With DFT-LDA, we obtain for Na2LiTlI4 (space group Cmmm) a lowest zone-center optical phonon frequency (negative if imaginary) of 32.78 1/cm, an average electronic part of the relative permittivity of 4.684 and a static refractive index n(0) averaged over directions of 2.164.
With r2SCAN meta-GGA, we obtain for Pb6S5Te (space group C2/m) a volume per atom of 28.0 Å³/atom.
With r2SCAN meta-GGA, we obtain for Ga3C (space group R-3m) a resistivity–mean free path product in the basal plane of 10.89 10⁻¹⁶ Ω m² and a ρ_0λ along c of 8.989 10⁻¹⁶ Ω m².
With PET-MAD-S 1.6 (machine-learned potential), we obtain for Zr2Ge (space group I4/mcm) a Voigt–Reuss–Hill shear modulus of 66.11 GPa, a Hill-averaged Young's modulus of 165.9 GPa, a stiffness matrix element C11 of 191.1 GPa, a stiffness matrix element C12 of 84.20 GPa, a stiffness matrix element C13 of 66.95 GPa and a stiffness matrix element C33 of 198.7 GPa.
With HSE06 hybrid DFT, we obtain for Ti2PtAu (space group P4/mmm) (on the lattice of Ti2PtPd) a calculated electronic band gap of 0.00 eV.
Calculations on Zr2HfS2Se4 (space group P3m1) with r²SCAN+rVV10 yield a crystal density of 5.574 g/cm³, a mean NN distance of 2.628 Å, an a-axis lattice constant of 3.736 Å, a cell parameter along the c axis of 18.27 Å and an average distance from the Hf site to its 6 nearest neighbors of 2.615 Å.
In the lab, CuIn0.5Ga0.5SeS (alloy, I-42d) shows a band gap of 1.56 eV (nanostructure, 295 K, optical absorption). Calculations on ordered CuIn0.5Ga0.5SeS (space group Fmm2) with B1WC yield a calculated electronic band gap of 1.01 eV.
With LC-ωPBE, we obtain for full-Heusler TaFe2Al (space group Fm-3m) (at 8 GPa) a volume per atom of 11.9 Å³/atom.
Calculations on WPt5 (space group P-62m) (under uniaxial strain of +3% in the [1-100] direction) with HSE06 hybrid DFT yield a volume per atom of 15.2 Å³/atom.
With HSE06 hybrid DFT, we obtain for L12 Pt3Ni (space group Pm-3m) a max. atomic spin moment m_s of 1.328 μB.
With PET-OMat-S+D3(BJ) (machine-learned potential), we obtain for AuGaTe2 (space group P1) (-1% biaxial strain parallel to (001)) a lowest zone-center optical phonon frequency (negative if imaginary) of 26.36 1/cm.
With DFT (PBEsol), we obtain for SrCuSi3 (space group I4mm) a volume per atom of 17.5 Å³/atom.
Calculations on AgAl3 (space group Pmmm) with DFT (PBEsol) yield a Θ_D (elastic) of 325.2 K.
With DFT (PBEsol), we obtain for Ni2Co3Pd (space group P-6m2) (-1.5% biaxial strain in the (11-20) plane) a lowest zone-center optical phonon frequency (negative if imaginary) of 75.43 1/cm.
Calculations on Mg3NbIr4 (space group P4/mmm) with rev-vdW-DF2 yield a calculated electronic band gap of 0.00 eV.
Calculations on SrLa2HfO6 (space group R3) with DFT (PBEsol) yield a hole effective mass m_h* harmonically averaged over directions of 2.068 m_e, a Voigt–Reuss–Hill shear modulus of 48.22 GPa, a Hill-averaged Young's modulus of 126.4 GPa, a stiffness matrix element C11 of 225.4 GPa and a stiffness matrix element C12 of 121.8 GPa.
With MACE-MPA-0 (machine-learned potential), we obtain for ordered Rb0.5K0.5Au2P (space group I-4) a lowest zone-center optical phonon frequency (negative if imaginary) of 16.81 1/cm.
With r2SCAN meta-GGA, we obtain for Ca2CuNi2 (space group Immm) a volume per atom of 18.2 Å³/atom.
Calculations on Ru2HfGe2 (space group I4/mmm) (in the Co2HfGe2 lattice) with mBEEF yield a calculated electronic band gap of 0.00 eV.
Calculations on ZrReSi (space group P-62m) with OFR2 yield a density of states within about 0.2 eV of the Fermi energy of 0.282 states/eV per atom.
Calculations on BaCa3CdTe5 (space group Cm) with HSE06 hybrid DFT (remark: doubtful: it includes the strain energy of another functional's geometry) yield a formation energy from the elements of -1.54 eV per atom.
Calculations on GaPSe4 (space group P-42c) (1.5 GPa) with HSE06+D3 yield an a-axis lattice constant of 6.022 Å, a cell parameter along the c axis of 8.671 Å, a crystal density of 4.400 g/cm³, a mean NN distance of 2.245 Å, a shortest bond length from Se to its first coordination sphere of 2.215 Å and a maximum distance from Se to its first-shell neighbors of 2.396 Å.
With HSE06 hybrid DFT, we obtain for BaSrSnO4 (space group Cmcm) an a-axis lattice constant of 5.805 Å, a b-axis length of 12.93 Å, a cell parameter along the c axis of 5.809 Å, a crystal density of 6.210 g/cm³ and a mean NN distance of 2.186 Å.
Calculations on Ca2Rh3Pd (space group R-3m) with DFT (PBEsol) yield a lowest zone-center optical phonon frequency (negative if imaginary) of 88.98 1/cm.